Computed values

* rhombohedral MoSr4O6 (space group R-3c, No. 167): HSE calculated minimum direct band gap 1.79 eV, calculated electronic band gap Eg with SOC included 1.77 eV
* orthorhombic CaLiN (space group Pnma, No. 62): HSE calculated minimum direct band gap 2.43 eV
* NaCl-type SnTe: HSE calculated minimum direct band gap 0.17 eV; vs measured: band gap 0.18 eV (rock salt)
* trigonal Zn2MgAs2 (space group P-3m1, No. 164): HSE calculated minimum direct band gap 1.56 eV, calculated electronic band gap Eg with SOC included 0.58 eV
* cubic TaTl3Se4 (space group I-43m, No. 217): HSE calculated minimum direct band gap 2.79 eV
* trigonal HgAs2O6 (space group P-31m, No. 162): HSE calculated minimum direct band gap 3.41 eV, calculated electronic band gap Eg with SOC included 2.51 eV
* monoclinic CuF2: r²SCAN calculated minimum direct band gap 1.56 eV
* Cs2TeO2F4 (space group I4/mmm): r²SCAN calculated minimum direct band gap 4.04 eV
* spinel MgY2S4: HSE calculated minimum direct band gap 2.77 eV, calculated electronic band gap Eg with SOC included 2.73 eV; vs measured: MgY2S4 (phase not stated): band gap 2.38 eV (monoclinic)
* tetragonal scheelite VBiO4: HSE calculated minimum direct band gap 3.33 eV, calculated electronic band gap Eg with SOC included 3.05 eV
* BeZnSi2As4 (space group I-4): HSE calculated minimum direct band gap 1.76 eV, calculated electronic band gap Eg with SOC included 1.66 eV
* Zn3P2S8 (space group P-4n2): HSE calculated minimum direct band gap 3.47 eV; vs measured: band gap 3.12 eV (optical)